crystal; space group; system; measured; theory; remark; result
Sn5Si9; R3m; -; -; PET-OMAD-S (machine-learned potential); -; "GH 30.76 GPa; E_Hill 79.25 GPa; elastic constant C11 104.0 GPa; elastic constant C12 41.73 GPa; elastic constant C13 36.82 GPa; elastic constant C33 123.9 GPa"
RuCuAl; F-43m; -3% biaxial strain in the (111) plane; -; PBE; -; volume per atom 15.0 A^3/atom
Sc2Y3In3O12; R3; -; -; MACE-MPA-0 (machine-learned potential); -; "elastic constant C44 62.68 GPa; Poisson's ratio νH in the Hill approximation 0.316; isotropic aggregate VP 6.489 km/s; S-wave velocity of the polycrystalline material 3.369 km/s; θD from elastic constants 471.1 K"
ordered W0.5Mo0.5Te1.25S0.25Se0.5; Cm; (100) in-plane biaxial strain of +2.4%; -; r²SCAN+rVV10; -; "hole conductivity effective mass (directional harmonic mean) 1.021 m₀; E(ε) − E(0) 14.78 meV atom⁻¹; average in-plane stress (tensile positive) 4.078 GPa"
FeGe2; Fmmm; -; FeGe2 (tetragonal Al2Cu type, I4/mcm): ordered moment 1.2 μB (for Fe); r²SCAN+rVV10; -; "DOS within ~0.4 eV of EF 0.309 states/eV per atom; largest atomic spin magnetic moment 1.864 Bohr magnetons"
BiSb3Se3Te3; R3m; -; -; SevenNet-0+D3(BJ) (machine-learned potential); without LO-TO splitting; highest phonon wavenumber at q = 0 (without LO–TO splitting) 171 cm-1
AsB2N; P3m1; -; -; LDA; -; DOS within ~0.2 eV of EF 0.048 states/eV per atom
ordered Ba0.5Sr0.5Hf0.5Ti0.5O3; Pmmm; -0.75% strain applied along the [001] axis; -; PBEsol; -; "hole conductivity effective mass (directional harmonic mean) 1.242 m₀; E(ε) − E(0) 0.633 meV atom⁻¹; σ (uniaxial, tension positive) -2.072 GPa"
SiSn; P-3m1; -; -; PBE; -; θD from elastic constants 235.8 K
NiAs-type BiNi; P6_3/mmc; -; -; MACE-MPA-0 (machine-learned potential); -; volume per atom 19.9 A^3/atom
Li8O6V; R-3; (0001) in-plane biaxial strain of -2%; -; SCAN; doubtful; "DOS within ~0.4 eV of EF 0.187 states/eV per atom; DOS spin polarization near EF 100 %"
NbSe2; -; sheet; -; LDA; -; WF 5.77 eV
Ba2O6SnZr; P4/mmm; -; -; LAK; doubtful; hole conductivity effective mass (directional harmonic mean) 1.186 m₀
θ-Al2Cu; -; -; density 4.36 g/cm³ (θ), a = 6.06 Å (C16); PBEsol; -; "density ρ 4.492 g cm⁻³; mean nearest-neighbour distance 2.511 angstrom; unit-cell edge length a 5.997 angstrom; unit-cell edge length c 4.832 angstrom; minimum distance from Cu to any other atom 2.416 angstrom"
CoFe6Pt; R-3m; -; -; PET-OMat-S (machine-learned potential); without LO-TO splitting; highest phonon wavenumber at q = 0 (without LO–TO splitting) 260 cm-1
L10 AlTi; -; -; -; PBEsol; -; "S-wave velocity of the polycrystalline material 4.240 km/s; θD from elastic constants 557.1 K"
ordered Ca0.5Sr0.5O2; I422; +3% strain applied along the [001] axis; -; r2SCAN; -; minimum optical phonon frequency ω_min at the Γ point (imaginary modes negative) 164.6 cm-1
PtSe2; -; sheet, strained +0.75% along both in-plane axes; -; GFN1-xTB (tight binding); -; calculated minimum direct band gap 1.189 eV
BiTeCl; -; sheet; -; rSCAN; -; ionization energy 6.34 eV
TaS2; -; sheet, +2% biaxial strain in its plane; -; PET-OMat-S (machine-learned potential); -; "E(ε) − E(0) 11.34 meV atom⁻¹; average in-plane stress σ2D (+ tensile, − compressive) 2.765 N/m"
cuprite (Cu2O); -; -; volume 12.96 Å³/atom (diffraction); PBEsol; -; volume per atom 12.8 A^3/atom
ordered BaZr0.5Ti0.5O3; Fm-3m; +1% strain applied along the [001] axis; -; LDA; -; "density ρ 6.375 g cm⁻³; mean nearest-neighbour distance 2.152 angstrom; minimum distance from Zr to its nearest neighbors 2.078 angstrom; maximum first-shell bond length around zirconium 2.098 angstrom; average transverse strain -0.220 %"
MgCd2SeTe2; P3m1; -2.4% uniaxial strain along [1-100], other dimensions held; -; PBEsol; doubtful; "mean clamped-ion dielectric constant 7.488; zero-frequency electronic refractive index (directional average) 2.736"
ZrWN2; P-3m1; -; -; PBE; -; volume per atom 11.2 A^3/atom